Calculated properties

Q: What does DFT (PBE) give for Bi2FeAlO6 [R3]?
A: The volume is 12.3 Å3/atom.

Task: estimate the HSE06@PBE result for ordered Hf₀.₅Zr₀.₅O₂ [Pmmn] (uniaxial [100] strain of +1%).
Answer: calculated band-gap energy 6.18 eV

Q: What does DFT-LDA give for ordered SnS₀.₅Se₁.₅ [P3m1]?
A: The formation energy per atom is -0.37 eV/atom.

Task: estimate the vdW-DF-cx result for BN [Fmm2] (remark: without LO-TO splitting).
Answer: highest phonon wavenumber at q = 0 (without LO–TO splitting) 1388 cm^-1
Experiment gives BN (hexagonal, AA' stacking, P63/mmc) a highest zone-centre phonon of 1366 cm⁻¹ (Raman spectroscopy).

Q: What does DFT (PBE) give for GaCu₂InO₄ [P3̄m1]?
A: The formation energy per atom is -1.16 eV/atom.

Q: What does DFT (PBEsol) give for Au₄Ga₄Se₆TeS [Amm2]?
A: The calculated band-gap energy is 0.59 eV.

Q: What does DFT (PBEsol) give for Cd₆S₄SeTe [P3m1]?
A: The crystal density is 5.231 g/cc, the mean NN distance is 2.553 Å, the cell parameter a is 4.221 Å, the c-axis length is 20.77 Å and the average of the 4 shortest interatomic distances from the Cd site is 2.593 Å.

Task: estimate the DFT (PBEsol) result for 21R-SiC [R3m] (-2% biaxial strain in the (0001) plane).
Answer: out-of-plane strain normal to (0001) 0.442 %

Q: What does WC give for Zn₅S₃SeTe [Imm2] (ε_biax = -0.5% in the (001) plane)?
A: The energy difference ΔE with respect to the unstrained lattice is 0.253 meV per atom and the mean in-plane stress (negative in compression) is -0.384 GPa.

Task: estimate the DFT (PBE) result for rutile TiO2 [P42/mnm].
Answer: volume 10.7 Å3/atom
As measured, it has a volume of 10.41 Å³/atom (diffraction).

Q: What does DFT (PBEsol) give for Al₄As₃ [R3̄m]?
A: The formation energy per atom is -0.17 eV/atom.

Task: estimate the DFT (PBEsol) result for ZrPtSi [Pnma] (-1.5% biaxial strain in the (001) plane) (remark: without LO-TO splitting).
Answer: highest phonon wavenumber at q = 0 (without LO–TO splitting) 391 cm^-1

Q: What does rev-vdW-DF2 give for TiMoSe4 [P-3m1]?
A: The (ρλ)_c is 604.0 10⁻¹⁶ Ω m².

Task: estimate the revPBE result for CaMg₂Sb₂ [P3̄m1] (uniaxial [112̄0] strain of +0.5%).
Answer: calculated band-gap energy 0.82 eV

Task: estimate the DFT-LDA result for Sr₂TiHfO₆ [P4mm].
Answer: electron effective mass m* 0.60 m0

Q: What does DFT (PBE) give for ZrNb₄VN₆ [P3m1]?
A: The density of electronic states g(E) within roughly 0.4 eV on either side of the Fermi level is 0.535 states/eV per atom.

Task: estimate the AM05 result for BiRuAl₂O₆ [R3].
Answer: formation energy per atom -1.84 eV/atom

Q: What does rVV10 give for FeTaSe₄ [P6̄m2] (spins antiparallel between neighbouring (101̄0) planes)?
A: The magnetic moment per atom is 0.00 μB/atom.

Q: What does r2SCAN+rVV10 give for MgCdSn2O4 [Pm] (remark: doubtful: it includes the strain energy of another functional's geometry)?
A: The formation energy per atom is -1.66 eV/atom.

Task: estimate the PET-OMat-S+D3(BJ) (machine-learned potential) result for InGa₃Te₂Se₂ [P3m1] (P = 4 GPa).
Answer: volume 25.6 Å3/atom

Task: estimate the PET-MAD-S 1.6 (machine-learned potential) result for Zr₂TaNbN₄ [Pmm2] (ε_biax = +1% in the (001) plane).
Answer: volume 11.5 Å3/atom

Task: estimate the AM05 result for Mn3InC [Pm-3m].
Answer: volume 11.4 Å3/atom

Q: What does DFT (PBEsol) give for SnHfSiO₆ [P2] (P = 3 GPa)?
A: The first-shell Sn bond distance (max.) is 1.919 Å and the (V − V_0)/V_0 is -4.130 %.

Task: estimate the DFT (PBEsol) result for HfSi4Ge5 [I-4m2].
Answer: calculated band-gap energy 0.00 eV

Task: estimate the DFT (PBE) result for ScLiSn [F-43m] (remark: without LO-TO splitting).
Answer: highest phonon wavenumber at q = 0 (without LO–TO splitting) 440 cm^-1

Task: estimate the HSE06@PBE result for sodium metasilicate (Na₂SiO₃) [Cmc2₁] (ε_biax = -1% in the (010) plane).
Answer: calculated band-gap energy 5.73 eV

Task: estimate the DFT (PBEsol) result for hexagonal tantalum disilicide.
Answer: shear sound speed (polycrystalline) 4.070 km/s and Debye temperature from elastic constants 550.9 K
In the lab, it shows a Debye temperature of 465 K (calorimetric, low-temperature specific heat).

Q: What does PET-MAD-S 1.6 (machine-learned potential) give for NbMoTiVSi₄ [Pmm2] (ε_biax = -2.4% in the (010) plane)?
A: The energy difference ΔE with respect to the unstrained lattice is 10.10 meV per atom and the mean in-plane stress (negative in compression) is -5.418 GPa.

Task: estimate the HSE06 hybrid DFT result for CsRbSr₂I₆ [P4/mmm].
Answer: calculated smallest valence-to-conduction band gap at the same k-point 4.764 eV

Task: estimate the GLLB-SC result for Sc3AlN4 [P-43m] (+1.5% uniaxial strain along [110]).
Answer: hole effective mass (harmonic mean over directions) 2.489 m0

Task: estimate the optB86b-vdW+U result for MnAlF₅ [Cmcm] (spin polarisation off) (remark: doubtful: it includes the strain energy of another functional's geometry).
Answer: energy relative to the FM-initialized state 4510 meV per Mn atom

Task: estimate the DFT (PBE) result for Hf3SnO8 [P-43m].
Answer: calculated smallest valence-to-conduction band gap at the same k-point 3.845 eV